{"formula": "BiMg2Na3O6", "sg": "C2/m", "case": "Cd-on-Na substitution (site 1 of 2), 1 in 12", "xc": "DFT (LDA)", "calculated widest gap in the density of states around E_F [eV]": 1.944, "calculated energy separation between the highest filled and lowest empty states [eV]": 0.000}
{"formula": "Cd2HgZn3Se6", "sg": "Cm", "case": "Bi substituting for Se (next to 1 Cd, 2 Hg and 1 Zn), 1 in 18", "xc": "DFT (r2SCAN)", "calculated widest gap in the density of states around E_F [eV]": 0.401, "calculated energy separation between the highest filled and lowest empty states [eV]": 0.000}
{"formula": "CaF2", "sg": "Pnma", "lab value": "CaF2 (Fm-3m): band gap 12.6 eV", "xc": "GW (G0W0 from r2SCAN)", "calculated widest gap in the density of states around E_F [eV]": 11.26, "calculated energy separation between the highest filled and lowest empty states [eV]": 11.26}
{"formula": "ZrICl", "sg": "C2/m", "case": "Br-on-Cl substitution, 8.33% Br", "xc": "HISS", "calculated widest gap in the density of states around E_F [eV]": 1.196, "calculated energy separation between the highest filled and lowest empty states [eV]": 1.196}
{"formula": "BiNiF5", "sg": "C2/c", "case": "Al-on-Ni substitution, 1 in 4", "xc": "PBEsol+U", "remark": "not the ground state", "calculated widest gap in the density of states around E_F [eV]": 3.082, "calculated energy separation between the highest filled and lowest empty states [eV]": 0.000}
{"formula": "TaRb2SCl5", "sg": "I4mm", "case": "N-on-S substitution, 1 in 4", "xc": "hybrid DFT (HSE06)", "remark": "doubtful", "calculated widest gap in the density of states around E_F [eV]": 1.774}
{"formula": "Cu2O", "sg": "Pn-3m", "lab value": "band gap 2.1 eV (cuprite)", "xc": "DFT (LDA)", "calculated widest gap in the density of states around E_F [eV]": 0.510, "calculated energy separation between the highest filled and lowest empty states [eV]": 0.510}
{"formula": "VPO4F", "sg": "P-1", "case": "neutral P-on-V antisite (site 2 of 2), 28-atom cell", "xc": "PBE0-1/3", "remark": "doubtful: the run may have ended in a false, metastable or unconverged electronic or spin state", "calculated widest gap in the density of states around E_F [eV]": 1.865, "calculated energy separation between the highest filled and lowest empty states [eV]": 0.474, "largest local spin magnetic moment μ_spin [μB]": 1.271}
{"formula": "Ca4IrO6", "sg": "R-3c", "case": "C substituting for O, 1 in 24", "xc": "DFT-PBEsol", "calculated widest gap in the density of states around E_F [eV]": 1.521, "calculated energy separation between the highest filled and lowest empty states [eV]": 0.000}
{"formula": "Ni3V2O8", "sg": "Cmce", "case": "Nb substituting for V, 1 in 4", "lab value": "undoped Ni3V2O8 (Kagome staircase, Cmce): band gap 2.29 eV (single crystal, 300 K, optical absorption)", "xc": "MS1", "calculated widest gap in the density of states around E_F [eV]": 1.789, "calculated energy separation between the highest filled and lowest empty states [eV]": 1.789}
{"formula": "tetragonal WO3", "sg": "P4/ncc", "case": "Ni-on-W substitution, 12.5% Ni", "lab value": "undoped WO3 (monoclinic, P21/c): band gap 2.8 eV", "xc": "DFT-PBEsol", "remark": "doubtful: the cells may differ in a second way, such as a distortion that only some of them made, so their differences needn't come from the stated change", "calculated widest gap in the density of states around E_F [eV]": 0.312, "calculated energy separation between the highest filled and lowest empty states [eV]": 0.020}
{"formula": "SrBiO3", "sg": "R3", "case": "neutral Li interstitial, 30-atom cell", "xc": "WC", "calculated widest gap in the density of states around E_F [eV]": 1.143, "calculated energy separation between the highest filled and lowest empty states [eV]": 0.309}
{"formula": "La4Ti3O12", "sg": "R-3", "lab value": "band gap 3.95 eV (powder, diffuse reflectance onset)", "xc": "r2SCAN+D3(BJ)-ATM", "calculated widest gap in the density of states around E_F [eV]": 3.504, "calculated energy separation between the highest filled and lowest empty states [eV]": 3.504}
{"formula": "cubic MgO2", "case": "Co-on-Mg substitution, 1 in 16", "lab value": "MgO2 (Pa-3): optical gap 4.41 eV (nanostructure, UV-Vis absorption)", "xc": "hybrid DFT (HSE06)", "remark": "doubtful: two programs disagree under PBEsol", "calculated widest gap in the density of states around E_F [eV]": 4.901, "calculated energy separation between the highest filled and lowest empty states [eV]": 4.901, "net spin magnetization integrated over the cell [μB]": 3, "largest local spin magnetic moment μ_spin [μB]": 2.683}
{"formula": "SnCdPSb", "sg": "I212121", "case": "Pb-on-Sn substitution, 1 in 8", "xc": "r2SCAN0", "calculated widest gap in the density of states around E_F [eV]": 1.078, "calculated energy separation between the highest filled and lowest empty states [eV]": 1.078}
{"formula": "ScSCl", "sg": "Pmmn", "xc": "DD-RSH-CAM", "calculated widest gap in the density of states around E_F [eV]": 3.704, "calculated energy separation between the highest filled and lowest empty states [eV]": 3.704}
{"formula": "stannite Cu2CdGeSe4", "sg": "I-42m", "case": "As substituting for Ge, 1 in 5", "lab value": "undoped Cu2CdGeSe4 (α, stannite type, I-42m): band gap 1.2 eV", "xc": "hybrid DFT (HSE06)", "remark": "doubtful", "calculated widest gap in the density of states around E_F [eV]": 0.227}
{"formula": "Al4GaInP6", "sg": "P3m1", "case": "neutral Al on the In site, 48-atom cell", "xc": "r2SCAN+D4", "calculated widest gap in the density of states around E_F [eV]": 1.605, "calculated energy separation between the highest filled and lowest empty states [eV]": 1.605}
{"formula": "Zn4CdMg3S8", "sg": "P3m1", "case": "Li-on-Mg substitution (site 1 of 3), 1 in 9", "xc": "DFT (r2SCAN)", "calculated widest gap in the density of states around E_F [eV]": 2.519, "calculated energy separation between the highest filled and lowest empty states [eV]": 0.000}
{"formula": "Mg2GaPN4", "sg": "Pmn21", "xc": "B1WC", "calculated widest gap in the density of states around E_F [eV]": 3.933, "calculated energy separation between the highest filled and lowest empty states [eV]": 3.933}
{"formula": "ZnCr2SnO6", "sg": "R3", "case": "neutral Cr vacancy (site 2 of 2), 40-atom cell", "xc": "DD-RSH-CAM", "calculated widest gap in the density of states around E_F [eV]": 3.355, "calculated energy separation between the highest filled and lowest empty states [eV]": 3.355, "net spin magnetization integrated over the cell [μB]": 18, "largest local spin magnetic moment μ_spin [μB]": 2.676}
{"formula": "SnPb7Se3Te5", "sg": "P1", "case": "neutral Pb vacancy (site 6 of 7), 32-atom cell", "xc": "vdW-DF-cx", "calculated widest gap in the density of states around E_F [eV]": 0.446, "calculated energy separation between the highest filled and lowest empty states [eV]": 0.000}
{"formula": "AlGa3N4", "sg": "Pmm2", "lab value": "AlGa3N4 (alloy, P63mc): band gap 3.95 eV (film, 106 nm, 300 K, spectroscopic ellipsometry)", "xc": "hybrid DFT (HSE06)", "calculated widest gap in the density of states around E_F [eV]": 3.542, "calculated energy separation between the highest filled and lowest empty states [eV]": 3.542}
{"formula": "Mg2Si", "sg": "Fm-3m", "lab value": "band gap 0.78 eV (optical indirect gap)", "xc": "CAM-B3LYP", "calculated widest gap in the density of states around E_F [eV]": 3.139, "calculated energy separation between the highest filled and lowest empty states [eV]": 3.139}
{"formula": "2H-NiBaO3", "sg": "P63/mmc", "case": "Br-on-O substitution, 8.33% Br", "xc": "DD-r2SCANH", "calculated widest gap in the density of states around E_F [eV]": 2.698, "calculated energy separation between the highest filled and lowest empty states [eV]": 2.698, "net spin magnetization integrated over the cell [μB]": 1, "largest local spin magnetic moment μ_spin [μB]": 0.960}
{"formula": "Al7PSb6", "sg": "I-4m2", "case": "Zn-on-Al substitution (site 1 of 4), 1 in 14", "xc": "PBEsol+D3", "calculated widest gap in the density of states around E_F [eV]": 0.599, "calculated energy separation between the highest filled and lowest empty states [eV]": 0.000}
{"formula": "Cs2GeP2", "sg": "Ibam", "case": "Sb substituting for Ge, 1 in 6", "xc": "DD-r2SCANH", "remark": "doubtful", "calculated widest gap in the density of states around E_F [eV]": 1.131}
{"formula": "InSb2Se3", "sg": "P-3m1", "xc": "CAM-B3LYP", "remark": "doubtful", "calculated widest gap in the density of states around E_F [eV]": 1.205, "calculated energy separation between the highest filled and lowest empty states [eV]": 1.205}
{"formula": "polar orthorhombic ZrO2", "lab value": "ZrO2 (phase not stated): band gap 5.8 eV (gate oxide)", "xc": "DD-r2SCANH", "calculated widest gap in the density of states around E_F [eV]": 6.165, "calculated energy separation between the highest filled and lowest empty states [eV]": 6.165}
{"formula": "Fe3Ti2Sb2", "sg": "R3m", "case": "neutral interstitial H, 28-atom cell", "xc": "rMS-RPBEl", "calculated widest gap in the density of states around E_F [eV]": 0.321, "calculated energy separation between the highest filled and lowest empty states [eV]": 0.187}
{"formula": "ZrHf4S10", "sg": "P-3m1", "xc": "DFT (LDA)", "calculated widest gap in the density of states around E_F [eV]": 0.801, "calculated energy separation between the highest filled and lowest empty states [eV]": 0.801}
{"formula": "Ga2SeS", "sg": "Cm", "case": "neutral Ga vacancy (site 6 of 6), 36-atom cell", "xc": "HLE16", "calculated widest gap in the density of states around E_F [eV]": 1.864, "calculated energy separation between the highest filled and lowest empty states [eV]": 0.000}